DFT results

* HfSiAs [#129]: r2SCAN mean atomic volume 17.6 Å³/atom
* Ti5As3 [Pnma]: r2SCAN E_form -0.98 eV per atom
* Li₂₄RuNb₇O₂₈ [#1]: HSEsol calculated band gap 1.28 eV
* ScZrNi2Sn2 [R3m]: r2SCAN shear modulus G 59 GPa, elastic modulus 151 GPa
* La₂MnTiO₆ [#14]: r2SCAN calculated band gap 1.46 eV
* SrPdSi [#198], (100)-oriented surface: r2SCAN workfunction 3.22 eV
* KMnAs [#129]: r2SCAN+rVV10 calculated band gap 1.32 eV
* Cu3Au-type TiIr₃: r2SCAN E_form -0.78 eV per atom
* Bi₂MoO₆ [#64]: G0W0 from r2SCAN calculated Eg (G0W0) 1.01 eV [expt.: Bi2MoO6 (orthorhombic gamma (Aurivillius), Pca21): band gap 2.64 eV (powder, UV-visible diffuse reflectance)]
* HoTl [#221], (321)-oriented surface: r2SCAN surface energy per unit area 0.90 J/m2
* Ti₁₆Fe₁₅Ge [#225], dilute-limit Ge incorporation: r2SCAN dopant solution energy -0.26 eV, ΔV per solute atom 5.7 Å^3, Eb (solute–vacancy) 0.41 eV
* SrAg₉Zn₂ [#141], (310)-oriented surface: PBEsol surface energy per unit area 0.98 J/m2
* Li₂AgIn [#216]: r2SCAN shear modulus G 21 GPa, elastic modulus 56 GPa
* Ba₄SnSb₄ [#137]: r2SCAN+rVV10 magnetic moment per atom 0.00 Bohr magnetons per atom
* Ag8In8OTe15 [C2]: r2SCAN mean atomic volume 32.5 Å³/atom
* Fe₃Ni₃Pt₂ [#47]: r2SCAN E_form -0.24 eV per atom